β-InSe, -2% (0001) biaxial strain by PBEsol0 => calculated minimum direct energy gap 2.081 eV; vs expt.: InSe (P63/mmc): band gap 1.34 eV (as the energy of the lowest free exciton, at 17 K, by optical absorption, on a single crystal)
Cu3Co5 (Pmm2) by PBEsol => total magnetic moment per atom 1.0 μB per atom
CdZnPbO4 (P2/m) by r2SCAN => mean distance d_avg of the 6 nearest atoms from the Pb site 2.178 angstrom
Al8N7As (Fmm2) by PBEsol => mean atomic volume 12 A^3/atom
ZrNb3Si2 (Fmm2) by MACE-MPA-0 (machine-learned potential) => G_Hill 101.8 GPa, isotropic Young's modulus in the Voigt–Reuss–Hill (VRH) scheme 260.0 GPa, Hill-averaged Poisson ratio 0.278, polycrystalline longitudinal sound velocity 6.915 km s⁻¹, transverse sound velocity vt of the polycrystalline aggregate 3.837 km s⁻¹, Debye temperature from elastic constants 494.2 K
MoAu5 (P2/m) by PBEsol => unit cell dimension a 4.269 angstrom, length of lattice vector b 4.038 angstrom, lattice constant c 6.244 angstrom, volumetric mass density 17.73 g/cm3, avg. NN distance rNN 2.788 angstrom, lattice parameter β (conventional cell) 109.9 °
V2GaS4 (I41/amd), +2% uniaxial strain along [110] by HISS => maximum local spin moment 2.466 μB
InGa5Sb3As3 (Pmm2) by SevenNet-0 (machine-learned potential) => enthalpy of formation -0.2 eV atom⁻¹
Y2Sn3 (Cmcm) by HISS => density of states within about 0.2 eV of the Fermi energy 0.410 states/eV per atom
Mn2Cl2BrI (R3m), +1% uniaxial strain along [0001], other dimensions held by r²SCAN+rVV10 => effective mass of electrons 1.67 m₀
RhCoHgAl (F-43m) by LDA => calculated energy gap 0.0 eV
Ca3CoC4 (C2/m) by HSE06 => mean atomic volume 15 A^3/atom